Computed values

## Ni1 O1 (R-3m), uniaxial strain ε = +1.2% along [0001]
DFT-LDA results
maximum spin magnetic moment on a single atom: 1.162 μB
experiment: unstrained Ni1 O1 (NaCl type, rhombohedrally distorted, R-3m): ordered moment 1.8 μB (for Ni)

## O1 P1 Pr1 Zn1 (R-3m), lattice fixed to that of GdZnPO
DFT (PBEsol) results
net magnetic moment μ: 0.50 Bohr magnetons per atom

## Ge1 Si1 Ti1 (C2/m), -1.2% equibiaxial strain in (001)
PET-OMat-S (machine-learned potential) results
cell volume per atom: 15.1 Å3/atom

## B2 N1 P1 (P-3m1)
rev-vdW-DF2 results
mass per unit volume: 3.533 g cm⁻³
mean distance to the closest neighbouring atom: 1.929 Å
cell length a: 2.639 Å
length of lattice vector c: 5.190 Å
mean distance between the boron site and the 3 closest atoms: 1.848 Å

## Al3GaAs4 (P-43m), -2.25% biaxial strain in the (111) plane
DFT (PBEsol) results
cell volume per atom: 22.1 Å3/atom

## Al3 As3 Ga2 Sb2 (R3m)
DFT (PBE) results
cell volume per atom: 26.2 Å3/atom

## Hf1 N2 Ti1 (Pmmn), -1.5% equibiaxial strain in (001)
PET-OMat-S (machine-learned potential) results
cell volume per atom: 10.6 Å3/atom

## B20 OsSi, +1% equibiaxial strain in (111)
DFT (PBEsol) results
cell length a: 4.765 Å
mass per unit volume: 13.40 g cm⁻³
mean distance to the closest neighbouring atom: 2.385 Å
shortest Os–neighbor distance in the first coordination shell: 2.370 Å
d_max from Os to its first coordination shell: 2.434 Å
strain along the (111) plane normal: -0.568 %
experiment: unstrained OsSi (FeSi type, P213): density 13.71 g/cm³; unstrained OsSi (cubic FeSi type, P213): a = 4.729 Å (300 K)

## TiNiCu (I4mm), -1% uniaxial strain along [110]
DFT-LDA results
near-Fermi-level density of states (DOS, window half-width ≈ 0.2 eV): 0.483 states/eV per atom
mean carrier speed at the Fermi energy: 3.529 10⁵ m/s
E_strained − E_unstrained: 1.239 meV atom⁻¹
σ (uniaxial, tension positive): -3.067 GPa

## Hg1 Mn2 Sb4 Zn1 (P-3m1)
MACE-MPA-0 (machine-learned potential) results
remark: not the ground state
ΔEf: 0.04 eV/atom

## Al4 As5 Ga2 P1 (P3m1)
DFT (PBEsol) results
hole eff. mass (directional harmonic avg.): 0.212 mₑ
GH: 40.61 GPa
VRH Young's modulus: 102.9 GPa
C11: 133.8 GPa
C12: 50.49 GPa

## CuCdInO3 (P3m1)
DFT (PBEsol) results
near-Fermi-level density of states (DOS, window half-width ≈ 0.2 eV): 0.299 states/eV per atom

## Cl4 Cr1 Fe1 (Cm)
r2SCAN+rVV10 results
net magnetic moment μ: 1.32 Bohr magnetons per atom

## Ba2 Cr1 Mn1 O6 (P4/mmm)
MACE-MPA-0 (machine-learned potential) results
remark: not the ground state
C44: 79.77 GPa

## Cu2 Li1 Ni1 (P4/mmm)
PET-OMat-S (machine-learned potential) results
C44: 85.28 GPa
Hill-averaged Poisson ratio: 0.324
polycrystalline P-wave velocity: 4.882 km s⁻¹
shear sound speed (polycrystalline): 2.489 km s⁻¹
Debye temperature derived from elastic moduli: 368.7 K

## kappa-Al2O3
r2SCAN meta-GGA results
cell volume per atom: 9.0 Å3/atom
experiment: volume 9.03 Å³/atom (diffraction)

## InGa4AlP6 (R3), +1% biaxial strain in the (0001) plane
r2SCAN+D3(BJ) results
E_strained − E_unstrained: 2.479 meV atom⁻¹
average in-plane stress (tensile positive): 1.907 GPa

## Cd1 Cu1 O4 Pb2 (P4/mmm), at 6 GPa
DFT-LDA results
cell volume per atom: 14.6 Å3/atom

## WTiO4 (Cmmm), at 2 GPa
DFT (PBEsol) results
cell length a: 6.606 Å
lattice constant b: 6.832 Å
length of lattice vector c: 2.827 Å
mass per unit volume: 7.696 g cm⁻³
mean distance to the closest neighbouring atom: 1.962 Å
shortest W–neighbor distance in the first coordination shell: 1.948 Å

## Ge1 O8 Si3 (C2), at 9 GPa
DFT (PBEsol) results
calculated lowest direct band-gap energy E_dir: 4.710 eV

## As2 Ca1 Cd2 (P-3m1), -1.5% equibiaxial strain in (0001)
r2SCAN meta-GGA results
remark: without LO-TO splitting
highest phonon wavenumber at q = 0 (without LO–TO splitting): 193 cm⁻¹

## As1 B5 Sb4 (R3m)
DFT (PBEsol) results
cell volume per atom: 17.1 Å3/atom

## Ge1 N8 Si3 Sn2 (Pm)
PET-OMat-S (machine-learned potential) results
remark: without LO-TO splitting
highest phonon wavenumber at q = 0 (without LO–TO splitting): 955 cm⁻¹

## Cu1 In1 S2 (R3m)
DFT (PBEsol) results
cell volume per atom: 19.2 Å3/atom
experiment: Cu1 In1 S2 (I-42d): volume 21.04 Å³/atom (diffraction)

## Cu2 Ga1 O4 Sc1 (P-3m1)
HSE06 hybrid DFT results
calculated energy gap: 2.54 eV

## YNiSb (F-43m)
DFT-LDA results
Hill-averaged Poisson ratio: 0.249
polycrystalline P-wave velocity: 5.146 km s⁻¹
shear sound speed (polycrystalline): 2.976 km s⁻¹
Debye temperature derived from elastic moduli: 363.2 K

## Mg2SSe (P3m1)
PET-OMAD-S (machine-learned potential) results
remark: without LO-TO splitting
highest phonon wavenumber at q = 0 (without LO–TO splitting): 324 cm⁻¹

## RuPdAl2 (P4/mmm)
DFT-LDA results
mass per unit volume: 8.166 g cm⁻³
mean distance to the closest neighbouring atom: 2.560 Å
cell length a: 3.011 Å
length of lattice vector c: 5.865 Å
mean distance between the palladium site and the 14 closest atoms: 2.787 Å

## O4 Si1 Ti1 (P-3m1), lattice fixed to that of HfSiO4
DFT (PBE) results
mean distance to the closest neighbouring atom: 1.763 Å
mean distance between the titanium site and the 4 closest atoms: 1.868 Å

## InGaAlP3 (Cm), +0.75% biaxial strain in the (100) plane
r2SCAN meta-GGA results
remark: doubtful
effective mass of electrons: 0.14 mₑ

## beta-Ti3Au, -0.8% equibiaxial strain in (001)
r2SCAN meta-GGA results
near-Fermi-level density of states (DOS, window half-width ≈ 0.2 eV): 0.890 states/eV per atom
E_strained − E_unstrained: 2.388 meV atom⁻¹
average in-plane stress (tensile positive): -2.483 GPa

## Ca2 O4 Sn1 (Pbam), uniaxial strain ε = -0.5% along [001]
r2SCAN meta-GGA results
E_strained − E_unstrained: 0.222 meV atom⁻¹
σ (uniaxial, tension positive): -1.097 GPa